Na4AgCl5 (C2/m, #12), S replacing Cl (site 3 of 3), substitution level 1/15 / PBE / theoretical widest gap near the Fermi level 2.302 eV / theoretical gap between filled and empty levels 0.213 eV
Mg3ZnO4 (P4/mmm), P substituting for O (site 3 of 3), under +1.6% of biaxial strain in the (001) plane, 1 in 16 / RPBE (remark: doubtful: the moment doesn't fit the electron count, so bands are partly filled on this k-mesh) / theoretical widest gap near the Fermi level 1.272 eV / theoretical gap between filled and empty levels 0.000 eV
GeSb2Te4 (R-3m, #166), Mg replacing Sb, substitution level 1/8 / PBE / density of states within about 0.4 eV of the Fermi level 0.379 states/eV per atom
Sr2PdO3 (Immm, #71), (001) facet, 6.4 Å slab / r2SCAN / mean distance to the nearest neighbour 2.214 Å / distance between the film's outermost nuclei 4.116 Å / shortest distance between two atoms 2.003 Å
Cd5SSe2Te2 (R3m, #160), (11-20) facet, 8.9 Å slab / PBE+D3 (remark: doubtful: it includes the strain energy of another functional's geometry) / surface energy 0.36 J/m2
AlIn5PAs5 (Pm) / r2SCAN / mean electron mass 0.04 m_e
Lu2AlGaO6 (R3, #146) / PBE / density 7.843 g/cm³ / mean distance to the nearest neighbour 2.008 Å / mean distance from Al to its 6 nearest neighbours 1.978 Å / mean distance from Ga to its 6 nearest neighbours 2.085 Å
MnP-type NiSi (Pnma), (110) surface, 7.0 Å film / PBEsol / theoretical band gap 0.00 eV; vs expt.: bulk NiSi (Pnma): band gap 0 eV (a metal, no gap)
delta-AuSn (P63/mmc, #194), neutral missing Sn atom, Au-rich case, periodic cell with 32 atoms / PBE / defect formation energy 0.81 eV
Si3CGe2 (I-4m2, #119) / PBEsol / volume 17.1 Å³/atom
ZnSnP2 (P-4m2, #115), Te replacing P, substitution level 1/16 / PBE / theoretical widest gap near the Fermi level 0.295 eV / theoretical gap between filled and empty levels 0.000 eV; vs expt.: undoped ZnSnP2 (I-42d): band gap 1.67 eV (295 K, band-to-band photoluminescence)
Mo2S3Se (P3m1), neutral S-on-Mo antisite (next to 6 S), 24-atom cell / PBE+D3(BJ) / mean outward shift of the defect site's first shell of neighbours 0.036 Å / largest shift of a host atom 0.136 Å
Sc2O3, thin (0001)-oriented layer, ~7 Å thick / HSE03 / theoretical band gap 6.36 eV
Co2NiSi6 (P-3m1, #164) / LDA / density of states within about 0.4 eV of the Fermi level 0.220 states/eV per atom
AuInTe2 (R3m), Sb substituting for Te (next to 3 Au and 1 In), 1 in 14 / SevenNet-l3i5 (machine-learned potential) / substitution energy 0.28 eV
InGaNAs (R3m), (11-20) surface, 5.4 Å film / LDA / mean distance to the nearest neighbour 2.129 Å / distance between the film's outermost nuclei 4.695 Å / shortest distance between two atoms 1.879 Å
β-Ga2O3 (C2/m), (100) surface, 17.9 Å film / HSE06@PBE / ionization energy 8.37 eV
TiVO4 (I-4m2, #119), (100) facet, 3.8 Å slab / PBE / mean distance to the nearest neighbour 1.820 Å / distance between the film's outermost nuclei 2.249 Å / shortest distance between two atoms 1.725 Å
Co2NiCu (I4/mmm, #139), (100) facet, 3.4 Å slab / PBEsol / work function 4.80 eV
B2 GaCo (Pm-3m, #221), (110) facet, 16.3 Å slab / PET-OMat-S (machine-learned potential) / surface energy 1.33 J/m2
TiSnS4 (Imma, #74), (110) facet, 10.0 Å slab / PET-OMat-S+D3(BJ) (machine-learned potential) / surface energy 0.53 J/m2
Mo2CoS4 (C2/m), (100) surface, 11.0 Å film / PBE (remark: doubtful: it includes the strain energy of another functional's geometry) / surface energy 2.29 J/m2
Nb3CN2 (P-6m2, #187), Mo replacing Nb (next to 3 C and 3 N), substitution level 1/12 / PW91 / density of states within about 0.4 eV of the Fermi level 0.339 states/eV per atom
Hf2TiC3 (I4/mmm, #139) / r2SCAN / lattice constant a 3.224 Å / lattice constant c 13.61 Å / density 10.35 g/cm³ / mean distance to the nearest neighbour 2.222 Å / shortest distance between two atoms 2.213 Å
CoPdNi (I4mm), (110) surface, 7.3 Å film / PBE / work function 4.57 eV
GeSi4 (Cm, #8), neutral interstitial Si, Si-rich case, periodic cell with 30 atoms / TPSS (remark: doubtful: it includes the strain energy of another functional's geometry) / defect formation energy 3.79 eV
HfTaC2 (R-3m) / r2SCAN / density of states within about 0.2 eV of the Fermi level 0.268 states/eV per atom / mean Fermi velocity 7.879 10⁵ m/s
SrH2 (Fm-3m, #225), (111) facet, 6.8 Å slab / HSE06@PBE / electron affinity 1.85 eV
TiNbO4 (I-4m2), (100) surface, 3.9 Å film / PBEsol / work function 3.99 eV
sphalerite ZnTe, (110) facet, 19.3 Å slab / PW91 / electron affinity 3.55 eV; vs expt.: ZnTe (cubic, F-43m): electron affinity 3.53 eV (298 K)
Cs2AgGaCl6 (P-3m1, #164) / PBE+D3(BJ) / mean electronic relative permittivity 2.865 / long-wavelength refractive index (mean over directions) 1.693 / birefringence (extraordinary less ordinary index) 0.068
ZnBi (Pbca, #61), (001) facet, 8.3 Å slab / PBEsol / mean distance to the nearest neighbour 2.614 Å / distance between the film's outermost nuclei 6.239 Å / shortest distance between two atoms 2.522 Å